Q: What does PET-OMAD-S (machine-learned potential) give for CuAl3 [Pm-3m, No. 221]?
A: The G_VRH is 33.77 GPa, the E_Hill is 89.42 GPa, the elastic constant C11 is 138.4 GPa, the elastic constant C12 is 57.72 GPa, the elastic constant C44 is 29.98 GPa and the ν_H is 0.324.

Q: What does CHGNet 0.3.0 (machine-learned potential) give for Pt2Si [I4/mmm, No. 139] (+0.75% uniaxial strain along [100]) (remark: doubtful)?
A: The energy relative to the unstrained structure is 0.230 meV/atom and the stress along the uniaxial loading direction (positive for tension) is 0.635 GPa.

Task: estimate the PBEsol result for KZnP [P-6m2, No. 187].
Answer: mean atomic volume 23.8 A^3/atom
Experimentally, KZnP (P63/mmc) has a volume of 24.48 Å³/atom (diffraction).

Q: What does r2SCAN give for chalcopyrite-type LiPN2 (+1% uniaxial strain along [100])?
A: The energy relative to the unstrained structure is 0.551 meV/atom and the stress along the uniaxial loading direction (positive for tension) is 2.082 GPa.

Q: What does GW (G0W0@PBE) give for BeZnS2 [P3m1, No. 156] (+3% biaxial strain in the (0001) plane)?
A: The theoretical E_gap is 4.56 eV.

Task: estimate the PBEsol result for rutile GeO2 [P42/mnm] (started as Pnnm).
Answer: elastic constant C33 534.4 GPa, elastic constant C44 140.9 GPa, total energy with respect to the rutile-type structure 0.000 meV/atom, ν_H 0.260, aggregate compressional wave velocity V_P 8.112 km/s and v_t (polycrystal) 4.623 km/s
As measured, it has a C33 of 599.4 GPa (single crystal, ultrasonics), a C44 of 161.5 GPa (rutile structure, 298 K), a Poisson's ratio of 0.256 (rutile, 293 K, Hill average of single-crystal elastic constants, ultrasonic pulse), a longitudinal speed of sound of 8.56 km/s (rutile, 298 K) and a transverse speed of sound of 4.85 km/s (rutile, polycrystal).

Task: estimate the GLLB-SC result for HgMg2S3 [P3m1].
Answer: conduction-band effective mass 0.22 m₀

Task: estimate the PET-OMAD-S (machine-learned potential) result for In2GaP3 [I-4m2].
Answer: mean atomic volume 23.6 A^3/atom

Q: What does PBE give for InGaAlN3 [P3m1, No. 156] (-0.8% biaxial strain in the (0001) plane)?
A: The theoretical smallest direct gap is 0.691 eV.

Task: estimate the PBEsol result for RbO3I [R3m].
Answer: mean atomic volume 17.9 A^3/atom
In the lab, RbO3I (Pm-3m) shows a volume of 18.47 Å³/atom (diffraction).

Q: What does PBEsol give for ordered SrTe0.75Se0.25 [Pm-3m, No. 221]?
A: The bulk modulus B_0 is 37 GPa.

Task: estimate the revTPSS result for HfOs [Pm-3m, No. 221].
Answer: electronic density of states near the Fermi level (within about 0.2 eV) 0.145 states/eV per atom